Calculated properties

When a 2D sheet of alpha-germanium(II) selenide (space group Pnma) (number of layers: 4) is calculated with HSE06@PBE, the ionization potential is 4.80 eV. When GeSe (orthorhombic (GeS-type, Pnma)) is measured, the ionisation energy is 5.47 eV (photoemission).
When germanium oxide(110) surface (space group C2221) (4.4-Å-thick slab) is calculated with HSE06@PBE, the calculated E_gap is 5.35 eV. In experiments on bulk GeO2 (amorphous), the optical gap is 5.63 eV.
When a neutral nitrogen-site vacancy (site 3 of 8) in SiGe5N8 (space group Pm) (28-atom simulation cell) is calculated with PBE+D3(BJ) (remark: doubtful), the total magnetic moment per cell is 0.118 Bohr magnetons and the largest on-site spin moment is 0.028 Bohr magnetons.
When a neutral antimony-site vacancy in schafarzikite-type NiSb2O4 (28-atom simulation cell) is calculated with DFT-PBEsol (remark: not the ground state), the calculated HOMO-LUMO energy gap ΔEHL is 0.000 eV.
When WAs(110) surface (space group I41md) (3.5-Å-thick slab) is calculated with DFT (LDA), the DOS within ~0.2 eV of EF is 1.131 states/eV per atom.
When a 2D sheet of WMoS3Te (space group Pm) (thickness 1 layer) is calculated with r²SCAN+D3(BJ) (remark: doubtful), the conduction band minimum below the vacuum level is 4.40 eV.
We ran DFT-PBE on SiGe7 (space group P-43m) and found that its ρ is 4.775 g/cm^3, its average nearest-neighbour interatomic distance is 2.458 Å, its lattice parameter a is 5.714 Å, its mean interatomic distance between silicon and its 4 nearest neighbouring atoms is 2.442 Å and its mean interatomic distance between germanium and its 4 nearest neighbouring atoms is 2.479 Å.
When neutral sulfur on the tungsten site in WVS3Se (space group P3m1) (24-atom simulation cell) is calculated with r²SCAN+D3(BJ)-ATM, the DOS within ~0.4 eV of EF is 0.326 states/eV per atom, the spin polarization P close to the Fermi level is -18.71 %, the total magnetic moment per cell is 4.123 Bohr magnetons and the largest on-site spin moment is 0.853 Bohr magnetons.
When gold substituting for palladium (next to 5 Pd and 5 Ti) in Ti3Pd5 (space group P4/mmm) (on 1 of 20 sublattice sites) is calculated with DFT-PBE, the substitution energy E_sub is 0.11 eV.
We ran DFT-r2SCAN on In5P2Sb3(100) surface (space group Imm2) (6.6-Å-thick slab) and found that its calculated minimum direct energy gap is 0.772 eV.
When aluminium sulphide(10-11) surface (space group R-3c) (7.5-Å-thick slab) is calculated with DFT-PBE, the ionization potential is 6.84 eV.
We ran DFT (LDA) on tellurium substituting for phosphorus in Al2AsP (space group P-4m2) (on 1 of 8 sublattice sites) and found that its calculated widest gap in the density of states around EF is 1.306 eV and its calculated HOMO-LUMO energy gap ΔEHL is 0.000 eV.
We ran DFT-r2SCAN on aluminum substituting for tin (site 1 of 3) in Sn3Si5 (space group R3m) (on 1 of 12 sublattice sites) and found that its DOS within ~0.4 eV of EF is 0.104 states/eV per atom.
We ran MACE-MPA-0 (machine-learned potential) on nickel monoaluminide(11-20) surface (space group R-3m) (6.8-Å-thick slab) and found that its γ_surf is 1.64 J m-2.
We ran DFT-PBEsol on CsLaS2 (space group R-3m) and found that its lattice parameter a is 4.285 Å and its unit-cell parameter c is 23.78 Å. In experiments on it, a = 4.303, c = 24.088 Å.
We ran DFT (LDA) on MgZnO2 (space group P4/mmm) (remark: doubtful: it includes the strain energy of another functional's geometry) and found that its formation energy referenced to the Fm-3m phases of ZnO and MgO is -9.781 meV atom⁻¹.
We ran DFT-PBEsol on boron substituting for nitrogen in zirconium(III) nitride (space group P63/mmc) ((0001)-oriented, in-plane biaxial strain of +0.8%, 1 of 18 sites doped) and found that its DOS within ~0.4 eV of EF is 0.283 states/eV per atom.
When HfZrV2H8 (space group R-3m) is calculated with DFT (LDA), the DOS within ~0.4 eV of EF is 0.521 states/eV per atom.
When niobium indium carbide MAX phase (space group P63/mmc) is calculated with DFT-PBE, the DOS within ~0.4 eV of EF is 0.455 states/eV per atom.
We ran DFT-r2SCAN on the (110) surface of CuInTe2 (space group I-42d) (6.7 Å film) (remark: doubtful: it includes the strain energy of another functional's geometry) and found that its γ_surf is 0.34 J m-2.
When Ta2NbRu3(110) surface (space group P4/mmm) (8.7-Å-thick slab) is calculated with DFT-PBE, the calculated E_gap is 0.00 eV.
When neutral hydrogen at an interstitial site in elemental silicon-XII (32-atom simulation cell) is calculated with HSE03 (remark: doubtful), the total magnetic moment per cell is 0.487 Bohr magnetons and the largest on-site spin moment is 0.023 Bohr magnetons.
We ran DFT-PBEsol on wurtzite aluminium nitride(10-10) surface (space group P63mc) (10.8-Å-thick slab) and found that its ionization potential is 5.72 eV. In experiments on AlN (P63mc), the ionisation energy is 9.5 eV (air-exposed epitaxial film, unchanged after sputter and anneal, synchrotron ARUPS).
When Bi2TeSe2 (space group C2/m) is calculated with PBE+D3(BJ), the average spacing between neighboring layers is 9.738 Å.